Within LDA, CdHgSe<sub>2</sub> (I-42d, tetragonal) is found to have an average volume per atom of 27.4 A^3/atom.

MgCd2ZnTe4 (P-42m) was studied in PBEsol, where its average volume per atom equals 32.4 A^3/atom.

C38H40Cl6N6O2S2 (P-1) (at 0.5 GPa) was studied in LDA (remark: doubtful: the cell isn't fully relaxed), where its average volume per atom equals 9.5 A^3/atom. Experimentally, C38H40Cl6N6O2S2 (P-1) at ambient pressure has a volume of 11.05 Å³/atom (173 K, diffraction).

Within r2SCAN, EuAg<sub>2</sub>GeSi (I4mm, tetragonal) is found to have an average volume per atom of 20.0 A^3/atom.

Within r2SCAN, Pd5AuP (P4/mmm) is found to have an average volume per atom of 15.4 A^3/atom.

Within MS-PBEl, CsTaH<sub>6</sub> (R-3, rhombohedral) is found to have an average volume per atom of 29.9 A^3/atom.

SrSn<sub>2</sub>Sb<sub>2</sub> (R-3m, rhombohedral) was studied in rev-vdW-DF2, where its average volume per atom equals 32.6 A^3/atom.

Within HSE06, In<sub>2</sub>Ga<sub>2</sub>STe<sub>5</sub> (Cm, monoclinic) is found to have an average volume per atom of 33.1 A^3/atom.

Within LDA, Sr<sub>6</sub>ZnGa (Cmmm, orthorhombic) is found to have an average volume per atom of 36.2 A^3/atom.

Mg3Zn4Te7 (Cm) was studied in PBEsol, where its average volume per atom equals 30.2 A^3/atom.

W<sub>5</sub>Mo<sub>7</sub> (P2/m, monoclinic) (-2% biaxial strain in the (001) plane) was studied in PBEsol, where its average volume per atom equals 15.2 A^3/atom.

Within MACE-MPA-0 (machine-learned potential), Sc<sub>2</sub>BC<sub>2</sub> (I4/mmm, tetragonal) (-0.75% biaxial strain in the (001) plane) is found to have an average volume per atom of 11.5 A^3/atom.

Zr<sub>3</sub>HfSe<sub>2</sub>Te<sub>6</sub> (P2/m, monoclinic) was studied in rev-vdW-DF2, where its average volume per atom equals 28.8 A^3/atom.

Heusler FeCo<sub>2</sub>Ge (Fm-3m, cubic) (+1% biaxial strain in the (001) plane) was studied in mBEEF, where its average volume per atom equals 11.6 A^3/atom.

Within r²SCAN+D3(BJ), W<sub>3</sub>TaS<sub>2</sub>Se<sub>4</sub>Te<sub>2</sub> (P3m1, trigonal) (P3m1 order with 4% unlike pairs) is found to have an average volume per atom of 21.3 A^3/atom.

CsKRhF<sub>6</sub> (P3m1, trigonal) was studied in PET-OMat-S (machine-learned potential) (remark: doubtful: it relaxed to a cell whose proportions differ from the given one's by over 8%), where its average volume per atom equals 19.0 A^3/atom.

Within SevenNet-l3i5 (machine-learned potential), Cu<sub>4</sub>Ag<sub>3</sub>Sn<sub>3</sub> (P3m1, trigonal) (-4.5% biaxial strain in the (0001) plane) is found to have an average volume per atom of 18.7 A^3/atom.

IrNi<sub>5</sub> (P-62m, hexagonal) was studied in LDA, where its average volume per atom equals 10.8 A^3/atom.

Within r²SCAN+rVV10, GeBi<sub>2</sub>Te<sub>4</sub> (R-3m, rhombohedral) (-3.6% uniaxial strain along [11-20]) is found to have an average volume per atom of 32.1 A^3/atom. When unstrained GeBi2Te4 (R-3m) is measured, the volume is 29.61 Å³/atom (diffraction).

BeNa<sub>2</sub>F<sub>4</sub> (I-42m, tetragonal) was studied in r2SCAN (remark: doubtful), where its average volume per atom equals 12.0 A^3/atom. In experiments on BeNa2F4 (P21/c), the volume is 12.51 Å³/atom (diffraction).

PdNi<sub>3</sub>B<sub>2</sub> (Fmm2, orthorhombic) (+1% uniaxial strain along [100]) was studied in MACE-MPA-0 (machine-learned potential), where its average volume per atom equals 9.7 A^3/atom.

Within HSE06+D3, C<sub>2</sub>H<sub>4</sub>N<sub>2</sub>Te<sub>2</sub> (P2<sub>1</sub>/c, monoclinic) is found to have an average volume per atom of 16.5 A^3/atom.

Within r²SCAN+D3(BJ), GaAl<sub>2</sub>B<sub>5</sub>N<sub>8</sub> (P3m1, trigonal) is found to have an average volume per atom of 10.8 A^3/atom.

Within PET-OMat-S (machine-learned potential), Na<sub>2</sub>PdSe<sub>2</sub> (Cmc2<sub>1</sub>, orthorhombic) is found to have an average volume per atom of 23.3 A^3/atom.

Within r²SCAN+SOC, Sc3GeN (Pm-3m) is found to have an average volume per atom of 16.4 A^3/atom.

Fe2Au5Si (Pbam) was studied in HSE06 (remark: not the ground state), where its average volume per atom equals 16.4 A^3/atom.

Br (C2/m, monoclinic) was studied in r²SCAN+D3(BJ), where its average volume per atom equals 33.7 A^3/atom. In the lab, Br (Cmce) shows a volume of 32.99 Å³/atom (170 K, diffraction).

VCl<sub>3</sub> (C2/m, monoclinic) was studied in LDA, where its average volume per atom equals 20.2 A^3/atom. When VCl3 (R-3) is measured, the volume is 22.62 Å³/atom (diffraction).

C<sub>12</sub>H<sub>18</sub>P<sub>2</sub>O<sub>5</sub> (P1, triclinic) (at 1.5 GPa) was studied in rVV10, where its average volume per atom equals 8.5 A^3/atom.

Within PBEsol, Cs2WO3 (P-62c) is found to have an average volume per atom of 27.9 A^3/atom.

Ni<sub>2</sub>Se<sub>3</sub>S (C2/m, monoclinic) (+0.75% biaxial strain in the (010) plane) was studied in r²SCAN+D3(BJ), where its average volume per atom equals 17.4 A^3/atom.

Sn3S3Se2Te (P3m1) (-0.8% biaxial strain in the (0001) plane) was studied in rev-vdW-DF2, where its average volume per atom equals 25.3 A^3/atom.